With DFT (PBEsol), we obtain for HfTa2Si6 (C222, #21) a N(E) within ~0.2 eV of E_F of 0.210 states/eV per atom.
With DFT (LDA), we obtain for an isolated sheet of graphite (C) (P63/mmc, #194) (2 layers) (remark: doubtful) a work function φ of 4.51 eV. Measurements on C (graphene monolayer, P63/mmc) find a work function of 4.4 eV (monolayer, UPS).
With PET-MAD-S 1.6 (machine-learned potential), we obtain for the (010) surface of InGa4P5 (Cm) (3.9 Å film) a γ_surf of 0.67 J/m^2.
With DFT (PBEsol), we obtain for a (100)-oriented ordered Sc0.5In0.5N surface (C2/m, #12) (14.5 Å film) a γ_surf of 2.19 J/m^2.
Calculations on a (100)-oriented C54 TiSi2 surface (Fddd, #70) (3.6 Å film) with DFT (PBE) yield a N(E) within ~0.2 eV of E_F of 0.712 states/eV per atom.
Calculations on Sr2Hf2Pb2Bi (Cc, #9) with PW91 (remark: doubtful: it includes the strain energy of another functional's geometry) yield a ΔE_f of -0.27 eV atom⁻¹.
With DFT (PBE), we obtain for the neutral Sb vacancy (VSb) in ordered InSb0.5As0.5 (P-4m2, #115) (under +2% of biaxial strain in the (001) plane, 32-atom cell) (remark: doubtful) a net spin magnetization integrated over the cell of 0.202 μB and a largest local magnetic moment (spin contribution) of 0.018 μB.
Calculations on w-AlN with DFT (r2SCAN) yield a unit-cell parameter a of 3.107 Å and a lattice constant c of 4.978 Å. When AlN (P63mc) is measured, a = 3.11, c = 4.98 Å (wurtzite, 300 K).
Calculations on zinc-blende InSb with PET-MAD-S 1.6 (machine-learned potential) yield a volume per atom of 35.0 Å³/atom. In the lab, it shows a volume of 33.85 Å³/atom (diffraction).
With DFT (PBEsol), we obtain for the (11-20) surface of LiSn2As2 (R-3m) (4.0 Å film) a work function φ of 4.14 eV.
Calculations on HfTi2N3 (Immm, #71) with PET-OMAD-S (machine-learned potential) (remark: without LO-TO splitting) yield an ω_max(Γ) of 590 cm⁻¹.
With DFT (PBE), we obtain for a (110)-oriented cubic ZrN surface (6.4 Å film) a N(E) within ~0.2 eV of E_F of 0.455 states/eV per atom.
With HSEsol, we obtain for the (010) surface of In2GaAs3 (Cc) (19.0 Å film) a calculated E_g (direct) of 1.104 eV.
Calculations on F incorporated on the O sublattice (FO) in delafossite CuInO2 (1 in 14) with SevenNet-0+D3(BJ) (machine-learned potential) yield an energy of substitution of -0.36 eV.
Calculations on GeCrTe3 (R-3) with DFT (LDA) yield a magnetic moment of 0.60 μB/atom. Experiment gives it a saturation moment per atom of 0.6 μB (layered van der Waals honeycomb, single crystal, 2 K, isothermal magnetization).
With HSEsol, we obtain for Mo3WSe12 (P4) (remark: doubtful: it includes the strain energy of another functional's geometry) a mixing energy relative to WSe3 and MoSe3 in the P4/ncc structure of -0.492 meV/atom.
Calculations on a sheet of MoSSe (P-3m1) (3 layers) with DFT (PBEsol) yield a calculated bandgap energy of 0.66 eV. As measured, MoSSe (P3m1) has an optical gap of 1.78 eV (film, 1 layer, 0 K, photoluminescence of the neutral exciton).
With MACE-MPA-0 (machine-learned potential), we obtain for V2MnFe (P4/mmm, #123) a Hill-averaged shear modulus G_H of 95.22 GPa, an E_Hill of 248.3 GPa, a c11 of 345.7 GPa, a c12 of 139.1 GPa, a c13 of 143.3 GPa and a c33 of 354.3 GPa.
With rev-vdW-DF2, we obtain for a neutral Sb vacancy in Mg3Sb2 (P-3m1) (45-atom cell, Mg-rich) (remark: doubtful: it includes the strain energy of another functional's geometry) a formation energy of 1.14 eV.
Calculations on Sc3GaBAlN6 (Cm, #8) with DFT (PBEsol) yield a calculated density of 3.942 g/cc, an average distance from each atom to its closest neighbor of 1.851 Å, a unit-cell parameter a of 11.12 Å, a b of 3.332 Å, a lattice constant c of 7.456 Å and a lattice parameter β (conventional cell) of 95.25 degrees.
Calculations on a (11-20)-oriented InAlNSb surface (P3m1, #156) (7.9 Å film) with r2SCAN+SOC (remark: doubtful: it includes the strain energy of another functional's geometry) yield a γ_surf of 0.20 J/m^2.
With DFT (r2SCAN), we obtain for the neutral Ge vacancy (VGe) in a sheet of GeSb2Te4 (28-atom cell) (remark: doubtful) a work function φ of 4.81 eV.
Calculations on W2MoSi6 (C222) with HSEsol yield a calculated bandgap energy of 0.33 eV.
With DFT (PBE), we obtain for a (11-20)-oriented LiYNCl surface (R3m, #160) (7.0 Å film) a γ_surf of 0.94 J/m^2.